DFT results

Q: What does LDA give for Mn3Sn in Pm-3m, no. 221?
A: The energy of the lowest collinear state above the unstrained magnetic structure is 59.7 meV per magnetic atom.

Task: estimate the r2SCAN result for Sc2CBr2 in P-3m1, no. 164.
Answer: volumetric mass density 4.21 g cm⁻³, energy relative to competing phases -58 meV atom⁻¹ and E_coh 5.17 eV per atom

Task: estimate the r2SCAN result for Li18Rh4Be3H15 in I4mm, no. 107 (remark: the crystal is unstable).
Answer: energy required to liberate one H2 molecule 1.73 eV per molecule

Task: estimate the PBEsol result for ZrTaCo2 (21-1) in P21/m, no. 11 (spin polarisation off).
Answer: E_surf 2.25 J m-2

Task: estimate the HSEsol result for K2NaSb in P63/mmc, no. 194.
Answer: E_form -0.51 eV per atom

Task: estimate the r2SCAN result for Ti3CrCo6Si2 (11-22) in P3m1, no. 156.
Answer: E_surf 2.47 J m-2

Q: What does r2SCAN give for InNb3O6 in P-421m, no. 113?
A: The net magnetization is 0.00 Bohr magnetons per atom.

Q: What does r2SCAN give for Ti4Cu11Zn in Pm-3m, no. 221?
A: The E_form is -0.10 eV per atom.

Task: estimate the r²SCAN+rVV10 result for BiB2Se6 in P42/mnm, no. 136.
Answer: net magnetization 0.00 Bohr magnetons per atom

Task: estimate the r2SCAN result for Li2Ti2VN5 in Cm, no. 8.
Answer: cell volume per atom 9.2 Å^3/atom

Task: estimate the PBEsol result for Ni2Pd6Te in C2/m, no. 12.
Answer: volumetric mass density 11.12 g cm⁻³ and total density of states (TDOS) at EF 1.26 per eV per atom

Task: estimate the r2SCAN result for lithium borocarbide (101) in I41md, no. 109.
Answer: E_surf 1.16 J m-2

Task: estimate the r²SCAN+rVV10 result for TiRu2P3 in R-3m, no. 166.
Answer: net magnetization 0.00 Bohr magnetons per atom

Q: What does r²SCAN+DMFT at 600 K, paramagnetic give for KBaNb2O6 in Fm-3m (double counting: following, bands: r2scan, kelvin: 600)?
A: The paramagnetic DMFT band gap is 0.0 eV, the m*/m_DFT from DMFT is 1.16, the γ_DMFT per f.u. is 6.4 mJ/(mol K²), the largest long-lived local moment along one axis in paramagnetic DMFT is 0.10 μ_B and the maximum DMFT instantaneous local moment √⟨m_z²⟩ is 1.39 μ_B.

Q: What does PBEsol give for LiFe3Al4 in I4/mmm?
A: The bulk modulus B is 141 GPa.

Q: What does r²SCAN+U give for rutile (titanium dioxide)?
A: The cell volume per atom is 10.4 Å^3/atom.
As measured, it has a volume of 10.40 Å³/atom (diffraction).